{"formula": "InScNa₂Br₆", "sg": "No. 146", "xc": "r2SCAN+rVV10 shifted to the HSE06 gap", "absorption threshold for vertical transitions at α = 1 μm⁻¹ [eV]": 3.35, "computed absorption threshold measured from the band-gap energy [eV]": 0.11, "absorption threshold for vertical transitions at α = 10 μm⁻¹ [eV]": 3.36, "linear absorption coefficient (direct transitions, 589 nm) [per μm]": 0.00, "ideal solar cell efficiency η (thickness L = 0.5 μm, direct absorption) [%]": 1.8}
{"formula": "Na₂RbSbF₆", "sg": "No. 146", "xc": "r²SCAN", "heat of formation [eV per atom]": -2.79}
{"formula": "TaCrO₄", "sg": "No. 14", "xc": "r2SCAN+U", "hole effective mass m_h* at 12° to the [101̄] axis [m_0]": 4.2, "b-axis hole mass m_h,b [m_0]": 5.5, "hole effective mass m_h* at 12° to the [101] axis [m_0]": 5.6}
{"formula": "InAg₂CaCl₈", "sg": "No. 10", "xc": "HSE", "maximum absolute site-projected moment within Ag spheres [μB]": 0.21, "maximum absolute site-projected moment within Cl spheres [μB]": 0.14}
{"formula": "Sn₂RuCa", "sg": "No. 63", "xc": "r²SCAN", "ρλ along the worst axis [×10⁻¹⁶ Ω m²]": 31.6}
{"formula": "IrBr3Cl", "sg": "Cc", "xc": "HSE", "computed energy gap [eV]": 0.70}
{"formula": "Ba3ZrTi2O9", "sg": "P-3m1", "xc": "r²SCAN", "energy separation between the two highest valence bands [eV]": 0.00}
{"formula": "Sr2Fe2Ge2C", "sg": "C2/m", "xc": "r²SCAN", "maximum integrated spin magnetization within an atomic sphere [μB]": 1.94}
{"formula": "Sc3Ru3GeAs2", "sg": "P-62m", "xc": "r²SCAN", "bare Drude plasma energy [eV]": 3.71, "minimum principal-axis bare plasma energy ħω_p,min [eV]": 1.19, "lowest plasmon energy [eV]": 20.33, "solar-weighted absorptance of an optically thick sample [%]": 47, "VLT (10 nm film) [%]": 25, "hyperbolic window width [eV]": 1.02}
{"formula": "AgMgBaGe₂", "sg": "No. 119", "xc": "r²SCAN", "Ba-5d N(E_F) per eV per Ba atom": 0.24, "Ag-4d N(E_F) per eV per Ag atom": 0.064, "Ge-4s N(E_F) per eV per Ge atom": 0.020, "Ge-4p N(E_F) per eV per Ge atom": 0.42}
{"formula": "HfBaSe₃", "sg": "No. 2", "xc": "r2SCAN+rVV10", "shear modulus of elasticity [GPa]": 14.8, "elastic modulus [GPa]": 39.4, "Poisson ratio": 0.33, "ρ [g/cc]": 6.48, "inverse volume compressibility [GPa]": 37.6, "universal anisotropy factor A_U": 7.4}
{"formula": "C₆H₁₅BrN₃NaO₃", "sg": "No. 159", "xc": "r2SCAN+rVV10 shifted to the HSE06 gap", "absorption threshold for vertical transitions at α = 1 μm⁻¹ [eV]": 6.03, "computed absorption threshold measured from the band-gap energy [eV]": 0.20, "absorption threshold for vertical transitions at α = 10 μm⁻¹ [eV]": 7.02, "linear absorption coefficient (direct transitions, 589 nm) [per μm]": 0.00, "ideal solar cell efficiency η (thickness L = 0.5 μm, direct absorption) [%]": 0.0}
{"formula": "BaRu4As12", "sg": "Im-3", "xc": "r²SCAN", "remark": "metallic, and in good metals electrons carry most of the heat", "B/G ratio": 1.60, "speed of sound (longitudinal) [km/s]": 5.64, "transverse acoustic velocity [km/s]": 3.29, "average acoustic velocity [km/s]": 3.65, "characteristic Debye temperature Θ [K]": 410, "κ_min [W m-1 K-1]": 0.97}
{"formula": "NpCu₂Cs₃Br₉", "sg": "No. 12", "xc": "r2SCAN+rVV10", "heat of formation [eV per atom]": -1.50}
{"formula": "AcLiOBr₂", "sg": "No. 129", "xc": "r²SCAN", "Ac–O nearest-neighbor distance [Å]": 2.47, "Li–Br nearest-neighbor distance [Å]": 2.53}
{"formula": "ZnNiCoNb", "sg": "No. 216", "xc": "r²SCAN", "Nb-4d N(E_F) per eV per Nb atom": 0.37, "Co-3d N(E_F) per eV per Co atom": 0.096, "Ni-3d N(E_F) per eV per Ni atom": 0.12, "Zn-3d N(E_F) per eV per Zn atom": 0.005}
{"formula": "ZnIr₄Ca₂As₃", "sg": "No. 115", "xc": "r²SCAN", "g(E_F) [per eV per atom]": 0.46}
{"formula": "TaSr₂Li₃N₄", "sg": "No. 58", "xc": "r²SCAN", "bulk modulus [GPa]": 93}
{"formula": "Y5Ru2Te2", "sg": "Cmcm", "xc": "r2SCAN+rVV10", "density of states at the Fermi energy including spin-orbit interaction [per eV per atom]": 0.35}
{"formula": "ZnCuGe₂O₆", "sg": "No. 15", "xc": "r²SCAN", "remark": "elastically unstable", "elastic tensor component C46 [GPa]": 30.5}
{"formula": "Ca5YMg4", "sg": "Pmmm", "xc": "r²SCAN", "shear modulus of elasticity [GPa]": 15.4, "elastic modulus [GPa]": 38.6, "Poisson ratio": 0.26, "ρ [g/cc]": 1.97, "inverse volume compressibility [GPa]": 26.6, "universal anisotropy factor A_U": 3.0}
{"formula": "C₂₂H₂₄CuN₆O₁₀", "sg": "No. 2", "xc": "r2SCAN+rVV10", "E above hull [meV atom⁻¹]": 180, "E_coh [eV per atom]": 4.95, "ρ [g/cc]": 1.68}
{"formula": "In₁₁Sr₃", "sg": "No. 71", "xc": "r²SCAN", "average volume per atom [Å3/atom]": 28.5, "experiment": "volume 28.10 Å³/atom (170 K, diffraction)"}
{"formula": "GaCr₃Nb₂", "sg": "No. 166", "xc": "r²SCAN", "real part of the dielectric constant at a wavelength of 633 nm": 2.3, "ε_2 at 633 nm": 32}
{"formula": "Mg₅Si₃", "sg": "No. 130", "xc": "r²SCAN", "CIELAB lightness L*": 79, "a* (CIELAB colour)": 3, "CIELAB yellow-blue coordinate b*": -7, "C* value in CIELAB color space": 7}
{"formula": "CrBeEr₃S₇", "sg": "No. 173", "xc": "r²SCAN", "heat of formation [eV per atom]": -1.87}
{"formula": "Y2NiPt4Al3", "sg": "P-4m2", "xc": "r²SCAN", "average volume of yttrium atoms by Bader partitioning [Å^3]": 15.2, "average volume of nickel atoms by Bader partitioning [Å^3]": 13.9, "average volume of platinum atoms by Bader partitioning [Å^3]": 28.2, "average volume of aluminum atoms by Bader partitioning [Å^3]": 6.7}
{"formula": "AmOS", "sg": "No. 64", "xc": "r²SCAN", "energy offset ΔE to the next same-spin valence band [eV]": 0.03}
{"formula": "Al₃Ti₅Zr", "sg": "No. 193", "xc": "r²SCAN", "average volume of zirconium atoms by Bader partitioning [Å^3]": 17.1, "average volume of titanium atoms by Bader partitioning [Å^3]": 14.0, "average volume of aluminum atoms by Bader partitioning [Å^3]": 22.7}
{"formula": "Bi₃Ca₆P", "sg": "No. 14", "xc": "r2SCAN+rVV10", "Ca–P nearest-neighbor distance [Å]": 2.81, "Ca–Bi nearest-neighbor distance [Å]": 3.08}
{"formula": "Sr4Pd2Bi5", "sg": "P2/m", "xc": "r2SCAN+rVV10", "average volume of strontium atoms by Bader partitioning [Å^3]": 20.8, "average volume of palladium atoms by Bader partitioning [Å^3]": 29.1, "average volume of bismuth atoms by Bader partitioning [Å^3]": 40.6}
{"formula": "MgLa₂N", "sg": "No. 160", "xc": "r2SCAN+rVV10", "shear modulus of elasticity [GPa]": 22.0, "elastic modulus [GPa]": 56.5, "Poisson ratio": 0.29, "ρ [g/cc]": 5.04, "inverse volume compressibility [GPa]": 44.3, "universal anisotropy factor A_U": 0.18}